Calculated properties

W [Im$\bar{3}$m], (5 5 $\bar{2}$) face, stepped surface with (110) terraces, unreconstructed
functional: LDA on rescaled PBEsol geometries
remark: not checked against measurements
work function: 4.62 eV

CuAl [C2/m], (001) surface, outer planes as cut: Al/Cu/Cu/Al2Cu at depths of 0.0/1.2/1.3/2.6 Å, axes: 12.1 × 4.1 × 6.9 Å
functional: rev-vdW-DF2
remark: not checked against measurements
work function: 4.56 eV

RuSi [Pm$\bar{3}$m], (211) slab
functional: rev-vdW-DF2
remark: not checked against measurements
work function: 4.83 eV

RhSi [Pnma], (101) slab, outer planes as cut: Si/Si/Rh2/Rh2 at depths of 0.0/0.5/0.7/2.4 Å, axes: 5.6 × 3.1 × 6.4 Å
functional: rev-vdW-DF2
remark: not checked against measurements
work function: 5.15 eV

CoSi [P213], (210) surface, outer planes as cut: CoSi/CoSi/CoSi/Si at depths of 0.0/1.4/1.6/1.7 Å
functional: r²SCAN+rVV10//rev-vdW-DF2
remark: not checked against measurements
work function: 4.47 eV
measured: CoSi (P213): work function = 4.87 eV (polycrystal)

Cu(100) with 25% of its top-layer atoms replaced by Ir
functional: DFT-PBEsol
remark: the added element's arrangement is assumed
work function: 5.09 eV

CuAl2 [I4/mcm], (310) surface, outer planes as cut: Cu2/Al/Al/Al at depths of 0.0/0.3/0.4/1.6 Å, axes: 6.0 × 6.0 × 4.9 Å
functional: RPBE//rev-vdW-DF2
remark: not checked against measurements
work function: 4.05 eV

Rh(111) with 25% of its top-layer atoms replaced by In
functional: RPBE
remark: the added element's arrangement is assumed
work function: 4.53 eV

CoSi2 [Fm-3m], (331) surface, outer planes as cut: Co/Si/Si/Co at depths of 0.0/0.3/0.9/1.2 Å
functional: optB88-vdW//rev-vdW-DF2
remark: not checked against measurements
work function: 4.82 eV
measured: CoSi2 (Fm-3m): work function = 4.55 eV (polycrystal)

HfSi [Pnma], (110) slab, outer planes as cut: Si/Hf/Hf/Si at depths of 0.0/0.4/0.9/1.4 Å, axes: 6.9 × 3.8 × 5.2 Å
functional: rev-vdW-DF2
remark: not checked against measurements
work function: 4.22 eV

SiC [P6$_{3}$mc], (0001) slab, 4H polytype, 20.1 Å slab, relaxed in the 1×1 cell, cut between atomic planes 1.89 Å apart, with Si outermost on one side and C on the other
functional: DFT-r2SCAN
remark: may depend on the slab's thickness
work function (on the side cut with Si outermost): 5.21 eV
work function (on the side cut with C outermost): 4.77 eV

NbSi$_{2}$ [P6$_{4}$22], (11$\bar{2}$0) slab, outer planes as cut: Si2/Nb2Si2/NbSi2/Si2 at depths of 0.0/0.1/1.3/2.4 Å
functional: RPBE//rev-vdW-DF2
remark: not checked against measurements
work function: 4.03 eV
measured: NbSi2 (P6222): work function = 4.34 eV

ZrSi$_{2}$ [Cmcm], (131) slab, outer planes as cut: Si2/ZrSi/Si/Zr at depths of 0.0/0.2/2.1/2.2 Å, axes: 3.7 × 14.8 × 3.7 Å
functional: optB88-vdW//rev-vdW-DF2
remark: not checked against measurements
work function: 4.36 eV
measured: ZrSi2 (Cmcm): work function = 3.9 eV

C [P6$_{3}$/mmc], (0001) slab, graphitic structure, 20.0 Å slab, relaxed in the 1×1 cell, cut between atomic planes 3.33 Å apart
functional: r²SCAN+rVV10
work function: 4.37 eV
measured: C (graphite (HOPG), P63/mmc): work function = 4.56 eV ((0001) face, UPS secondary electron cut-off)

Ni(100) (clean surface)
functional: PBEsol on r²SCAN+rVV10 geometries
work function: 5.01 eV

Al [Fm-3m], cleavage through a sheet of Ge on Al sites in the (111) plane, 3.63 Ge per nm² or 1 per 4 primitive cells of the plane, neutral cell, cut between atomic planes 2.30 Å apart, with Ge on the relaxed surface after cleaving
functional: DFT-r2SCAN
work function (of the face with Ge): 4.11 eV

Pt$_{2}$Si [I4/mmm], (103) slab, outer planes as cut: Pt/Si/Pt/Pt at depths of 0.0/0.4/0.9/1.8 Å, axes: 4.0 × 4.0 × 6.0 Å
functional: RPBE//rev-vdW-DF2
remark: not checked against measurements
work function: 4.88 eV
measured: Pt2Si (I4/mmm): work function = 5.6 eV (approximate mid-value of reported values)

VSi2 [P6222], (0001) surface
functional: optB88-vdW//rev-vdW-DF2
remark: not checked against measurements
work function: 4.36 eV
measured: VSi2 (P6222): work function = 3.2 eV (298 K)

AlNi [Pm$\bar{3}$m], (2 $\bar{1}$ 1) face, unreconstructed, vicinal to Al-ended (100), second lowest-energy edge termination in PBEsol at midway chemical potentials, whose least coordinated atom is Ni with 8 neighbours, with 1 fewer Al atom per period than the crystal and its terraces would have
functional: RPBE on rescaled PBEsol geometries
remark: not checked against measurements
work function: 4.30 eV

IrSi [Pnma], (201) slab, outer planes as cut: IrSi/Ir/Si/Si at depths of 0.0/0.2/0.6/0.9 Å, axes: 5.6 × 3.3 × 6.3 Å
functional: rev-vdW-DF2
remark: not checked against measurements
work function: 4.92 eV
measured: IrSi (Pnma): work function = 5.08 eV (photoemission in UHV)

Ru(0001) with 25% of its top-layer atoms replaced by Co
functional: r²SCAN+rVV10
remark: the added element's arrangement is assumed
work function: 4.99 eV

NiSi [Pnma], (101) slab, outer planes as cut: Ni/Ni/Ni/Ni at depths of 0.0/0.1/1.4/1.5 Å, axes: 5.2 × 3.4 × 5.6 Å
functional: rev-vdW-DF2
remark: not checked against measurements
work function: 4.31 eV
measured: NiSi (Pnma): work function = 4.84 eV

Pt [Fm$\bar{3}$m], (110) slab, slab: 15.3 Å, cut: stepped, 2D cell: 2.79 Å × 7.88 Å
functional: DFT-r2SCAN
remark: a lower, probably false magnetic state was set aside
work function: 5.49 eV
measured: work function = 5.4 eV ((110) face)

Mo [Im-3m], (4 3 -1) surface, unreconstructed, vicinal to (110)
functional: r²SCAN+rVV10 on rescaled PBEsol geometries
remark: not checked against measurements
work function: 4.43 eV